Calculated properties

At the r2SCAN level, rorisite (CaFCl) (+2.4% (001) biaxial strain) shows a volume of 17.4 Å³/atom. In the lab, unstrained CaFCl (P4/nmm) shows a volume of 17.23 Å³/atom (diffraction).

At the PBEsol level, the Zr-Mn-Pd compound Zr3MnPd4 (P4/mmm) (lattice parameters set to Ti3MnPd4 values) shows a density of states within about 0.2 eV of the Fermi level of 0.596 states/eV per atom.

At the PBEsol level, barium scandium niobium oxide (Ba2ScNbO6) (Amm2) (under biaxial strain of -4.5% in the (010) plane, other dimensions fixed) (remark: doubtful) shows a hole mass (harmonic mean over directions) of 0.770 m_e.

According to MACE-MPA-0 (machine-learned potential), the La-Fe compound LaFe (Cmcm) has an energy of formation of 0.11 eV/atom.

At the revTPSS level, barium antimonide (BaSb3) (P2_1/c) shows an energy of formation of -0.53 eV/atom.

According to r2SCAN+D3(BJ), C6H14N4O4Te2 (P-1) (at 1 GPa) has a lattice constant a of 5.796 Å, a lattice constant b of 7.512 Å, a lattice constant c of 8.459 Å, a density of 2.413 g/cm³, a mean distance to the nearest neighbour of 1.173 Å and a shortest distance from O to its first shell of neighbours of 1.212 Å.

According to PET-MAD-S 1.6 (machine-learned potential), TiTa2Mo5 (I4/mmm) (+1.6% uniaxial strain along [110]) has a volume of 16.4 Å³/atom.

According to SOGGA11-X, anti-Ruddlesden–Popper Ca4Bi2O (under biaxial strain of +4.5% in the (100) plane, other dimensions fixed) has a calculated smallest direct gap of 2.627 eV.

According to HSEsol, B2 TiAu (Pm-3m) (at 5 GPa) has a density of states within about 0.2 eV of the Fermi level of 0.500 states/eV per atom, a spin polarisation near the Fermi level of 16.08 % and a largest spin moment on one atom of 0.977 μB. In the lab, TiAu (Pmma) shows an ordered moment of 0.15 μB (for Ti, at 2 K, by neutron diffraction, on a polycrystal).

At the HSEsol level, ordered HgS0.25Te0.75 (R3m) shows a calculated band gap of 0.00 eV.

According to LDA, the Nb-Ta-Fe compound NbTa2Fe3 (P4/mmm) has a bulk modulus of 252 GPa.

According to r2SCAN, the Co-Cu-In compound CoCuIn (I4mm) (P = 8 GPa) has a volume of 13.2 Å³/atom.